First-principles data

As measured, BiSCl (Pnma) has a volume of 25.33 Å³/atom (diffraction).
Q: What does optB86b-vdW give for BiSCl (Pnma)?
A: The volume is 27 Å3/atom.

Task: estimate the r2SCAN+rVV10 result for LiBO2 (I-42m).
Answer: frequency of the softest optical mode at the Brillouin-zone center 76 1/cm and highest optical phonon frequency for q → 0 including the nonanalytic term 1551 1/cm